First-principles data

Formula & Space group & Case & Method & Result & experimental value \\
\hline
Pb$_2$BiFeO$_6$ & C2/m & - & r2SCAN+U & m$_h$* along b 1.8 m₀; hole effective mass at 2° from the normal to the ab plane 2.0 m₀; hole effective mass at 2° from the a axis 3.0 m₀ & - \\
Ti$_2$Rh$_2$BiSb & Pm & - & r²SCAN & per-atom electron population of the occupied Ti(3d) states 2.8; occupied Ti 3d band center relative to the valence band maximum -1.69 eV; per-atom electron population of the occupied Rh(4d) states 8.4; occupied Rh 4d band center relative to the valence band maximum -2.91 eV; per-atom electron population of the occupied Bi(6s) states 1.6; occupied Bi 6s band center relative to the valence band maximum -11.54 eV & - \\
Ba4PuNb3O12 & Im-3m & - & r2SCAN+U & Nb–O nearest-neighbor distance 1.96 angstrom; Pu–O nearest-neighbor distance 2.24 angstrom; Ba–O nearest-neighbor distance 2.97 angstrom & - \\
Fe$_{14}$RhIr & P4/mmm & - & r²SCAN & orbital-resolved DOS at E$_F$ for Fe 3d (eV⁻¹ per Fe atom) 0.60; orbital-resolved DOS at E$_F$ for Rh 4d (eV⁻¹ per Rh atom) 0.26; orbital-resolved DOS at E$_F$ for Ir 5d (eV⁻¹ per Ir atom) 0.36 & - \\
Cs4LiCa3Br12 & Im-3m & - & r2SCAN+rVV10 & magnetization M 0.05 μ_B/atom & - \\
NiPd2Cu & P4/mmm & - & r²SCAN & maximum ρλ over the transport axes 10.5 ×10⁻¹⁶ Ω m²; degree of transport spin polarisation 41 % & - \\
SrRh4Sn2 & P42/mnm & - & r²SCAN & density of states at the Fermi level 0.45 per eV per atom & - \\
CrGeNbO$_6$ & P4$_2$nm & - & r2SCAN + spin-orbit coupling & magnetic anisotropy constant K -0.11 MJ/m³; magnetic anisotropy ΔE -0.066 meV per magnetic atom & - \\
AuI (gold(I) iodide) & Cmme & - & r2SCAN+rVV10 & atomic volume 32.2 Å³/atom & AuI (P42/ncm): volume = 32.48 Å³/atom (diffraction) \\
ordered Cd$_{0.5}$Zn$_{0.5}$S & R3m & - & r²SCAN & energy above the ground-state hull 36 meV/atom; cohesive energy per atom 2.97 eV per atom; crystal density 4.49 g/cm^3 & - \\
Sr3B2S6 & C2/c & - & r²SCAN & mean atoms-in-molecules (AIM) charge on Sr 1.56 e; mean atoms-in-molecules (AIM) charge on B 1.73 e; mean atoms-in-molecules (AIM) charge on S -1.36 e & - \\
CsTlThCl$_6$ & P$\bar{3}$1c & - & r2SCAN+rVV10 & energy offset between the first and second valence bands 0.21 eV & - \\
Mg$_4$TaNb$_3$N$_8$ & R$\bar{3}$m & - & r²SCAN & real part of the dielectric function at 633 nm 2.2; imaginary part of the dielectric function at 633 nm 0.77 & - \\
Y$_4$Sb$_2$Te & I$\bar{4}$2d & 121Sb Mössbauer spectrum & r2SCAN+rVV10 & Sb IS vs. InSb 1.81 mm/s; antimony nuclear quadrupole coupling e²Qq -3.34 mm/s; electric field gradient V$_{zz}$ at Sb 7.62 ×10²¹ V/m²; η$_Q$(Sb) 0.26 & - \\
Mn4Pd4Pt5 & I4/m & - & r²SCAN & Bader volume averaged over Mn sites 10.3 Å^3; Bader volume averaged over Pd sites 15.9 Å^3; Bader volume averaged over Pt sites 17.8 Å^3 & - \\
Rh$_3$PtZn$_4$ & R$\bar{3}$m & - & r²SCAN & mean atoms-in-molecules (AIM) charge on Rh -0.44 e; mean atoms-in-molecules (AIM) charge on Pt -0.79 e; mean atoms-in-molecules (AIM) charge on Zn 0.53 e & - \\
SrLa$_2$In$_2$ & P4/mbm & - & r²SCAN & bulk modulus B$_0$ 40 GPa & - \\
Ag3BiSe3 & R3c & - & r2SCAN+rVV10 shifted to the HSE06 gap & calculated absorption threshold measured from the band-gap energy 0.71 eV; energy at which direct absorption first reaches 10 per micrometre 2.30 eV; α$_{dir}$(589 nm) 2.6 per μm; ideal PCE at 0.5 μm absorber thickness (direct transitions only) 13.8 % & - \\
NaLi$_2$Mg$_2$SbO$_6$ & C2/m & - & r2SCAN shifted to the HSE06 gap & long-wavelength index of refraction 1.73; high-frequency dielectric constant ε$_∞$ 2.99; optical constant n at 589 nm 1.75; optical birefringence (λ → ∞) 0.036; Δn(589 nm) 0.038; Abbe number 51 & - \\
SrI2-type calcium chloride & - & - & r²SCAN & G 17.9 GPa; elastic modulus (E) 46.1 GPa; ν 0.29; crystal density 2.45 g/cm^3; K 35.9 GPa; universal anisotropy index A^U 0.22 & CaCl2 (Pnnm): density = 2.15 g/cm³ (given as specific gravity) \\
Sc$_4$BiSb$_2$ & I$\bar{4}$2d & - & r²SCAN & plasma frequency 1.00 eV; rms band velocity at the Fermi level 1.84 ×10⁵ m/s; electrical resistivity times electron MFP 98.1 ×10⁻¹⁶ Ω m²; lowest plasma frequency ω$_p$ 0.99 eV; largest principal plasma frequency 1.01 eV; product of bulk resistivity and mean free path (ρ$_{0λ}$) along the optimal axis 94.6 ×10⁻¹⁶ Ω m² & - \\
RbCaNpCl$_6$ & P$\bar{3}$1c & - & r2SCAN+U & μ$_{0M}$ 0.15 T & - \\
Rh$_2$ZnSn & Fm$\bar{3}$m & - & r²SCAN & Rh–Sn nearest-neighbor distance 2.69 angstrom; Rh–Zn nearest-neighbor distance 2.69 angstrom & - \\
BiMg$_2$SbO$_6$ & R3 & - & r²SCAN & C$_{15}$ 15.5 GPa & - \\
Ca$_5$PbBr$_{12}$ & C2/m & - & r2SCAN+rVV10 & atomic volume 32.7 Å³/atom & - \\
RaPbSi$_2$O$_6$ & Cmcm & - & r²SCAN & m$_h$* along a 1.3 m₀; hole eff. mass (c direction) 12 m₀ & - \\
C$_4$H$_7$CdN$_3$O$_6$S & P$\bar{1}$ & - & r2SCAN+rVV10 & C$_{11}$ 52.0 GPa; C$_{12}$ 19.5 GPa; C$_{13}$ 20.3 GPa; C$_{22}$ 38.5 GPa; C$_{23}$ 22.1 GPa; C$_{33}$ 35.8 GPa & - \\
InNb$_2$S$_4$ & Imm2 & - & r²SCAN & C$_{44}$ 16.9 GPa; C$_{55}$ 53.5 GPa; C$_{66}$ 8.1 GPa & - \\
InZrF$_5$ & P2$_1$/c & - & r²SCAN & Bader volume averaged over In sites 29.0 Å^3; Bader volume averaged over Zr sites 9.3 Å^3; Bader volume averaged over F sites 13.6 Å^3 & - \\
Tl$_3$TbTm$_2$Se$_6$ & C2/m & - & r2SCAN+rVV10 & mean atoms-in-molecules (AIM) charge on Tl 0.58 e; mean atoms-in-molecules (AIM) charge on Tb 1.87 e; mean atoms-in-molecules (AIM) charge on Tm 1.89 e; mean atoms-in-molecules (AIM) charge on Se -1.23 e & - \\
Cu6SnSi & Pmm2 & - & r²SCAN & density of states at the Fermi level 0.24 per eV per atom & - \\
MnCuP & Pnma & - & r²SCAN & atomic volume 13.5 Å³/atom & - \\